At the r²SCAN level, a P_{S} center (next to 3 Ba and 3 Pb) in BaPb2S3 (space group P-3m1, trigonal) (8.33% P) (remark: doubtful: the moment doesn't fit the electron count, so bands are partly filled on this k-mesh) shows a theoretical widest band gap in the vicinity of the Fermi level of 1.323 eV and a theoretical occupied-unoccupied gap of 0.000 eV.

According to HSE, an Ag_{Cu} center in Cu2Ga2STe3 (space group C2, monoclinic) (1 in 8) has a theoretical widest band gap in the vicinity of the Fermi level of 1.397 eV and a theoretical occupied-unoccupied gap of 1.397 eV.

At the AM05 level, 21R-SiC (space group R3m) shows a theoretical widest band gap in the vicinity of the Fermi level of 1.737 eV and a theoretical occupied-unoccupied gap of 1.737 eV. Experiment gives it a band gap of 2.86 eV (21R, exciton energy gap, at 4.2 or 6 K).

At the HSE level, tetragonal CaO4W shows a theoretical widest band gap in the vicinity of the Fermi level of 5.830 eV and a theoretical occupied-unoccupied gap of 5.830 eV.

At the HSE level, a Li_{Cu} center (site 2 of 2) in CuO6Ta2 (space group Immm, orthorhombic) (1 in 4) (remark: doubtful) shows a theoretical widest band gap in the vicinity of the Fermi level of 1.718 eV. In the lab, undoped CuO6Ta2 (phase not stated) shows a band gap of 2.4 eV.

According to r²SCAN+D3(BJ)-ATM, neutral potassium on the rubidium site (site 2 of 2) in Rb₄KF₅ (space group #71) (30-atom cell) has a theoretical widest band gap in the vicinity of the Fermi level of 6.476 eV and a theoretical occupied-unoccupied gap of 6.476 eV.

According to B1WC, a Bi_{Pb} center in F3FrPb (space group R3c, rhombohedral) (1 in 6) has a theoretical widest band gap in the vicinity of the Fermi level of 1.988 eV, a theoretical occupied-unoccupied gap of 1.501 eV, a total spin magnetic moment of the cell of 1 Bohr magnetons and a maximum site-projected spin moment of 0.380 Bohr magnetons.

At the r²SCANh level, a Te_{Zn} center (6-fold site) in ordered inverse spinel O4TiZn2 (1 in 8) shows a theoretical widest band gap in the vicinity of the Fermi level of 1.000 eV, a theoretical occupied-unoccupied gap of 0.839 eV, a total spin magnetic moment of the cell of 2 Bohr magnetons and a maximum site-projected spin moment of 0.727 Bohr magnetons. In experiments on undoped O4TiZn2 (cubic inverse spinel, Fd-3m), the optical gap is 3.44 eV (direct Tauc plot, phase assigned within multiphase powder, diffuse reflectance Tauc plot).

At the GW (G0W0@r²SCAN) level, Br2CaH2O2Pb (space group Cm, monoclinic) shows a theoretical widest band gap in the vicinity of the Fermi level of 4.800 eV and a theoretical occupied-unoccupied gap of 4.800 eV.

According to WC, α-GeTe (space group R3m) has a theoretical widest band gap in the vicinity of the Fermi level of 0.477 eV and a theoretical occupied-unoccupied gap of 0.477 eV. As measured, GeTe (R3m) has an optical gap of 0.5 eV.

At the r²SCAN level, Mg2S3Se3Zn4 (space group Cm, monoclinic) shows a theoretical widest band gap in the vicinity of the Fermi level of 2.406 eV and a theoretical occupied-unoccupied gap of 2.406 eV.

At the MS2 level, a two-dimensional crystal of S6TiZr2 shows a theoretical widest band gap in the vicinity of the Fermi level of 1.023 eV and a theoretical occupied-unoccupied gap of 1.023 eV.

According to r²SCAN+rVV10, BaLaZnNbO6 (space group P1) has a theoretical widest band gap in the vicinity of the Fermi level of 3.617 eV and a theoretical occupied-unoccupied gap of 3.617 eV.

At the r²SCAN level, a P_{O} center (site 4 of 4) in Ba3O7Sr4 (space group Immm, orthorhombic) (1 in 14) (remark: doubtful) shows a theoretical widest band gap in the vicinity of the Fermi level of 1.205 eV.

At the r²SCAN+D3(BJ)-ATM level, GeHf2O8Ti (space group P2, monoclinic) shows a theoretical widest band gap in the vicinity of the Fermi level of 3.580 eV and a theoretical occupied-unoccupied gap of 3.580 eV.

According to CAM-B3LYP, a Pd_{In} center in wurtzite AsIn (5.56% Pd) (remark: doubtful) has a theoretical widest band gap in the vicinity of the Fermi level of 1.624 eV, a theoretical occupied-unoccupied gap of 1.624 eV, a total spin magnetic moment of the cell of 1 Bohr magnetons and a maximum site-projected spin moment of 0.048 Bohr magnetons. Experiment gives AsIn (wurtzite, P63mc) a band gap of 0.48 eV (nanostructure, 10 K, polarized photocurrent spectroscopy).

At the HSE level, a neutral Y-on-Sc antisite (site 2 of 2) in Y2Sc4InN7 (space group C2/m) (42-atom cell) shows a theoretical widest band gap in the vicinity of the Fermi level of 1.508 eV and a theoretical occupied-unoccupied gap of 1.508 eV.

At the r²SCAN0 level, a Te_{Se} center (site 5 of 5) in Ge5SSe5Sn (space group Pm, monoclinic) (1 in 10) shows a theoretical widest band gap in the vicinity of the Fermi level of 1.102 eV and a theoretical occupied-unoccupied gap of 1.102 eV.

At the mTASK level, LaNbO4 (space group P2/c, monoclinic) shows a theoretical widest band gap in the vicinity of the Fermi level of 4.555 eV and a theoretical occupied-unoccupied gap of 4.555 eV. As measured, LaNbO4 (monoclinic fergusonite, C2/c) has a band gap of 4.35 eV (powder, UV-vis diffuse reflectance).

According to HSE, Sb substituting for Se (site 2 of 4) in Ge8S3Se4Te (space group Cm) (1 in 12) has a theoretical widest band gap in the vicinity of the Fermi level of 0.368 eV and a theoretical occupied-unoccupied gap of 0.000 eV.

According to r²SCAN+SOC, a Cl_{P} center (site 1 of 3) in α-P2Zn3 (space group P42/nmc, tetragonal) (1 in 16) has a theoretical widest band gap in the vicinity of the Fermi level of 0.460 eV and a theoretical occupied-unoccupied gap of 0.000 eV. As measured, undoped P2Zn3 (P42/nmc) has a band gap of 1.5 eV.

At the LDA level, P substituting for Se in a sheet of Mo2S2SeTe (1 in 6) shows a theoretical widest band gap in the vicinity of the Fermi level of 1.093 eV and a theoretical occupied-unoccupied gap of 0.070 eV.

According to LDA, a Hg_{Cu} center in BiCs4Cu2Sb (space group Amm2, orthorhombic) (1 in 8) has a theoretical widest band gap in the vicinity of the Fermi level of 0.560 eV and a theoretical occupied-unoccupied gap of 0.000 eV.

According to rMS-RPBEl, BiO2 (space group P-1, triclinic) has a theoretical widest band gap in the vicinity of the Fermi level of 1.448 eV and a theoretical occupied-unoccupied gap of 1.448 eV. Experiment gives BiO2 (C2/c) an optical gap of 2.0 eV (at an unstated temperature).

According to r²SCAN0, a neutral V_{Zn} center in O3Sr2Zn (space group Immm, orthorhombic) (30-atom cell) (remark: doubtful) has a theoretical widest band gap in the vicinity of the Fermi level of 1.999 eV.

According to rVV10, a neutral Br_{I} center in Br2CdI2Pb (space group C2/m, monoclinic) (36-atom cell) has a theoretical widest band gap in the vicinity of the Fermi level of 2.083 eV and a theoretical occupied-unoccupied gap of 2.083 eV.

At the TASK level, FeMg2O6Ta (space group R3, rhombohedral) (remark: not the ground state) shows a theoretical widest band gap in the vicinity of the Fermi level of 2.567 eV and a theoretical occupied-unoccupied gap of 2.567 eV.

At the HSE level, BiLaO3 (space group R-3, rhombohedral) shows a theoretical widest band gap in the vicinity of the Fermi level of 4.283 eV and a theoretical occupied-unoccupied gap of 4.283 eV.

According to HSE, SZn (space group P3m1, trigonal) has a theoretical widest band gap in the vicinity of the Fermi level of 3.428 eV and a theoretical occupied-unoccupied gap of 3.428 eV. As measured, SZn (sphalerite, F-43m) has a band gap of 3.6 eV.

According to LDA, a neutral O_{i} center in IrO12Y6 (space group R-3, rhombohedral) (38-atom cell) has a theoretical widest band gap in the vicinity of the Fermi level of 2.579 eV and a theoretical occupied-unoccupied gap of 0.245 eV.

At the DD-r²SCANH+SOC level, Cd2SeTe (space group Cm) shows a theoretical widest band gap in the vicinity of the Fermi level of 1.429 eV and a theoretical occupied-unoccupied gap of 1.429 eV.

According to HSE, a Lu_{Sc} center in CsS2Sc (space group P63/mmc, hexagonal) (1 in 8) has a theoretical widest band gap in the vicinity of the Fermi level of 2.723 eV and a theoretical occupied-unoccupied gap of 2.723 eV.